First-principles data

1. TaNbO4 (I41, #80): HSE06 calculated minimum direct energy gap 1.50 eV
2. Zr2BS MAX phase: r²SCAN rms group velocity of electrons at the Fermi energy 5.19 10⁵ m/s, a-axis plasma energy ħω_p 4.86 eV, plasma frequency ωp along b 4.86 eV, c-axis plasma frequency 1.67 eV
3. NdCoSi2 (Cmcm, #63): r²SCAN ρph(300 K) along the best-conducting direction (r2SCAN, SOC-corrected where applicable) 21.97 micro-ohm cm
4. Ag2CdSiTe3Se (Cm, #8): r2SCAN+rVV10 ΔHf -0.23 eV per atom
5. YCu3O2(SeO3)2Cl (Pmmn): r²SCAN E(first peak) − E(first inflection) -1.2 eV
6. AgGaS2 (I-42d, #122), temperature: 300, grain: 20: Boltzmann equation in PET-MAD, on a structure that the potential relaxed and DFT didn't coherence fraction κC/κL at room temperature (MLIP, BTE) 12.75 %, 4-phonon scattering normalised by total scattering for heat-transporting modes at room temperature (phonon Boltzmann equation, MLFF) 27.6 %, κ-weighted median phonon MFP (MLIP, BTE, 300 K) 10.9 nm, aa component of the lattice thermal conductivity tensor at room temperature (phonon Boltzmann equation, ML interatomic potential) 1.02 W/m-K, κ_lat along the b axis at room temperature from the phonon Boltzmann equation with a machine-learned potential 1.02 W/m-K, c-axis κ_lat at room temperature from Boltzmann transport with a machine-learned force field 0.88 W/m-K [measured: thermal conductivity = 1.5 W/(m K) (in the basal plane, 300 K), thermal conductivity = 1.4 W/(m K) (along c, 300 K)]
7. In4SbS8 (Cm): Meep, on r2SCAN+rVV10 WGP extinction ratio at λ = 193 nm 27.8 dB, TM transmittance of the wire grid at 193 nm 28 %
8. (100)-oriented Hf3TaN2 surface (Cmcm, #63): r²SCAN vacuum work function 3.62 eV
9. Li4CuGa3 (R3m, #160), spin-orbit: if heavy: linear response in r2SCAN electron-phonon coupling parameter λel-ph 0.37
10. (023)-oriented Na2PtSe2 surface (Cmc21, #36): r2SCAN+rVV10 (remark: may be polar) surface energy σ 0.70 J m⁻²
11. (100)-oriented NdMoO4Br surface (P-1, #2): r²SCAN (remark: 4f levels left out) VBM depth below vacuum 7.95 eV
12. Lu5SbTe5 (C2/m): GGA-PBEsol logarithmic average phonon frequency ω_log 9.4 meV, product λ⟨ω²⟩ of EPC constant and mean square phonon frequency 36 meV²
13. Sn4S5 (I4/m): G0W0 from r2SCAN quasiparticle band narrowing at the Fermi energy (G₀W₀ on top of r²SCAN) -3 %, occupied quasiparticle bandwidth from one-shot GW on r2SCAN 8.53 eV, Z(EF) from r2SCAN-based G0W0 0.715
14. (110)-oriented Ag2InGaTe4 surface (I-4, #82): r2SCAN+rVV10 surface energy σ 0.39 J m⁻²
15. BaNiOsO6 (P312, #149): r²SCAN ΔHf -1.59 eV per atom
16. (101)-oriented Y3RuGe2 surface (Pnma, #62): GGA-PBEsol surface energy σ 1.03 J m⁻²
17. C15 ZrFe2 (Fd-3m), (111) surface: r²SCAN surface energy σ 2.42 J m⁻²
18. W3Si4 (I4/mmm, #139): r²SCAN atomic volume 13.7 Å³/atom
19. Ag2HgGeTeS3 (Cm, #8), gap: own, wavelength: 2000, thickness: 500: r2SCAN with independent particles and r2SCANh's gap, at long wavelengths independent-particle refractive index in the long-wavelength limit 2.84, Δn(ω→0) in the IPA 0.148
20. ZrVO4 (P2/c, #13), gap: HSE06, wavelength: 193, thickness: 500: an independent-particle absorption spectrum (r2SCAN, shifted to HSE06's gap) calculated absorption onset relative to the band gap 0.10 eV, 193 nm refractive index 2.68, Δn at 193 nm 0.338
21. Be2SnGeSb4 (I-4, #82): r2SCANh magnetic moment 0.00 μB per atom
22. InGa3O6 (Cm, #8): r²SCAN bulk modulus 100 GPa
23. Ta2Si (I4/mcm, #140): r²SCAN ratio of the second-largest to the largest principal plasma energy 0.79, planar-surface αs 45 %, luminous transmittance in daylight (10 nm film) 20 %, plasmonic FOM (−Re ε/Im ε) at 633 nm 0.00, reflectivity R(λ = 633 nm) 50 %, absolute reflectance anisotropy between polarizations at 633 nm 12 points
24. NaAlSi2N4 (I-4, #82): r2SCAN with the gap of HSE06, with independent particles k_film(193 nm) 0.35, optical constant n of the film at a wavelength of 193 nm 2.52